Calculated properties

Na2OsSe4 (P-62m)
functional: PBE
calculated band-gap energy: 0.00 eV

cobalt (Fm-3m)
functional: PBE
near-Fermi-level density of states (DOS, window half-width ≈ 0.2 eV): 1.191 states/eV per atom
average electron speed at the Fermi level: 3.704 10⁵ m/s
spin polarisation of the electronic states near the Fermi level: -74.61 %
Hill shear modulus: 104.2 GPa
E_VRH: 269.2 GPa
single-crystal elastic constant C11: 297.3 GPa
measured: Young's modulus 199.7 GPa (β (fcc), 298 K), C11 225 GPa (298 K); Co (hcp (A3), P63/mmc): shear modulus 79.92 GPa

MnFeCoNi (Pmm2), -1.6% biaxial strain in the (001) plane
functional: PBEsol
a: 2.398 Å
lattice parameter b: 3.419 Å
c: 4.936 Å
ρ: 9.374 g cm⁻³
average nearest-neighbor distance ⟨dNN⟩: 2.392 Å
distance from cobalt to the closest atom in its first coordination shell: 2.385 Å

NbWV2S8 (Imm2)
functional: PBE
near-Fermi-level density of states (DOS, window half-width ≈ 0.4 eV): 0.623 states/eV per atom

AlInGa4P4As2 (Cm), -1% biaxial strain in the (100) plane
functional: PBE
calculated lowest direct band-gap energy E_dir: 1.378 eV

γ-indium monoselenide (R3m), +3% uniaxial strain along [0001], other dimensions held
functional: PBE0@PBE
calculated lowest direct band-gap energy E_dir: 1.373 eV
measured: unstrained InSe (rhombohedral, R3m): smallest direct gap 1.35 eV

YInGeSiO7 (P1), -1% biaxial strain in the (001) plane
functional: PBE
a: 4.816 Å
lattice parameter b: 5.563 Å
c: 5.730 Å
ρ: 4.756 g cm⁻³
average nearest-neighbor distance ⟨dNN⟩: 1.783 Å
distance from germanium to the closest atom in its first coordination shell: 1.750 Å

beta-Si3N4 (P63/m), +1.5% biaxial strain in the (0001) plane
functional: GFN1-xTB (tight binding)
E_strained − E_unstrained: 6.455 meV atom⁻¹
average in-plane stress (tensile positive): 5.979 GPa

Cu2ZnSnO4 (P4mm), at 4 GPa
functional: r2SCAN+D3(BJ)
ΔV/V0: -8.853 %

ordered Ti0.5Zr0.5N (P4/mmm), at 8 GPa
functional: PBE
average volume per atom: 10.7 A^3/atom

yuanjiangite (AuSn), +1% uniaxial strain along [11-20]
functional: r2SCAN
c: 5.599 Å
ρ: 11.37 g cm⁻³
average nearest-neighbor distance ⟨dNN⟩: 2.839 Å
distance from gold to the closest atom in its first coordination shell: 2.800 Å
distance from gold to the furthest atom in its first coordination sphere: 2.882 Å
average lateral strain: -0.456 %
measured: unstrained AuSn (NiAs type, P63/mmc): a = 4.31, c = 5.5 Å (composition may deviate from nominal); unstrained AuSn (δ, NiAs type, P63/mmc): density 11.74 g/cm³

Mn3Fe4Co (C2/m), -2% uniaxial strain along [100]
functional: PBEsol
total magnetic moment per atom: 1.69 μB per atom

Zr2TaNbSi4 (P2/m), +1% biaxial strain in the (100) plane
functional: r2SCAN
a: 6.376 Å
lattice parameter b: 3.747 Å
c: 6.523 Å
ρ: 6.439 g cm⁻³
average nearest-neighbor distance ⟨dNN⟩: 2.612 Å
distance from silicon to the closest atom in its first coordination shell: 2.586 Å

W3SnS6Se2 (Pm), +3% biaxial strain in the (001) plane, other dimensions held
functional: GFN1-xTB (tight binding)
near-Fermi-level density of states (DOS, window half-width ≈ 0.4 eV): 0.176 states/eV per atom

lithium thioindate (P3m1)
functional: PET-MAD-S 1.6 (machine-learned potential)
single-crystal elastic constant C44: 11.38 GPa
isotropic Poisson ratio (VRH): 0.317
longitudinal acoustic velocity (polycrystalline average): 4.143 km s⁻¹
S-wave velocity of the polycrystalline material: 2.144 km s⁻¹
Debye temperature from elastic wave velocities: 251.8 K

LiAgSe (P2_1), +1% biaxial strain in the (001) plane
functional: PBEsol
distance from lithium to the furthest atom in its first coordination sphere: 3.428 Å
εzz (z normal to the (001) plane): -0.999 %

GePbCSn (Pmm2), at 4.5 GPa
functional: rev-vdW-DF2
near-Fermi-level density of states (DOS, window half-width ≈ 0.2 eV): 0.239 states/eV per atom

CoNiSi4 (P4/mmm), -4.5% biaxial strain in the (001) plane, other dimensions held
functional: PBEsol
calculated band-gap energy: 0.00 eV

scandium niobate (P-4m2)
functional: PBEsol0
calculated band-gap energy: 4.04 eV
measured: ScNbO4 (monoclinic wolframite-type, P2/c): band gap 4.8 eV (powder, UV-vis diffuse reflectance)

W2MoTe2SSe3, two-dimensional crystal, +0.75% biaxial strain in its plane
functional: PBEsol
calculated band-gap energy: 1.29 eV

RbAu3S2 (C2/m)
functional: PBE
remark: without LO-TO splitting
highest phonon wavenumber at q = 0 (without LO–TO splitting): 357 cm-1

barium zirconate (P6_3/mmc)
functional: HSEsol
calculated lowest direct band-gap energy E_dir: 4.616 eV
measured: BaZrO3 (cubic perovskite, Pm-3m): smallest direct gap 5.3 eV (Gamma-Gamma)

PbSc2Te4 (R-3m)
functional: r2SCAN+rVV10
heat of formation: -1.11 eV/atom

Na2VNbO6 (Fm-3m)
functional: GLLB-SC
remark: doubtful
reciprocal of the direction-averaged inverse hole effective mass: 1.621 m₀

M'-type dysprosium tantalate, +2% biaxial strain in the (010) plane
functional: revTPSS
highest spin magnetic moment among all atomic sites: 4.681 Bohr magnetons

TiMo3S6Se2, two-dimensional crystal, +1% biaxial strain in its plane
functional: HSE06
remark: doubtful: the step to a band edge, which was taken from another method's bands, may not hold here
electron affinity (EA): 5.77 eV

aluminum chloride, two-dimensional crystal, +2% biaxial strain in its plane
functional: PBE
calculated lowest direct band-gap energy E_dir: 5.502 eV

In4AlP5 (I-4)
functional: PW91
heat of formation: -0.33 eV/atom

ordered Mg0.5Zn0.5O (R3m), -0.8% biaxial strain in the (0001) plane
functional: PBE+D3
average volume per atom: 12.2 A^3/atom

BaSb2 (C2/m)
functional: PBE+D3
remark: doubtful: it includes the strain energy of another functional's geometry
total energy with respect to the P21/m structure: 79.86 meV atom⁻¹

YNbO4 (P-4m2)
functional: AM05
reciprocal of the direction-averaged inverse hole effective mass: 1.386 m₀

GeSi3C4 (P3m1), -1% biaxial strain in the (0001) plane
functional: r2SCAN
calculated lowest direct band-gap energy E_dir: 3.748 eV